crystal  symmetry  case  theory  remark  result  experimental value
trigonal ScYN₂  P3m1  under uniaxial strain of +3% in the [0001] direction, other dimensions fixed  PET-MAD-S 1.6 (machine-learned potential)  -  E_strained − E_unstrained 12.88 meV atom⁻¹; stress along the uniaxial loading direction (positive for tension) 10.42 GPa  -
Pb2TiSnO6  Pmm2  +0.5% biaxial strain in the (010) plane  MACE-MPA-0 (machine-learned potential)  -  E_strained − E_unstrained 0.370 meV atom⁻¹; average in-plane stress (tensile positive) 0.853 GPa  -
monoclinic InSe  -  -  LDA  without LO-TO splitting  highest phonon wavenumber at q = 0 (without LO–TO splitting) 218 1/cm  InSe (gamma (layered), R3m): highest zone-centre phonon = 227 cm⁻¹ (Raman)
monoclinic V₂NbHfTa₂C₄  Pm  -  PBE  -  average volume per atom 12.3 Å^3/atom  -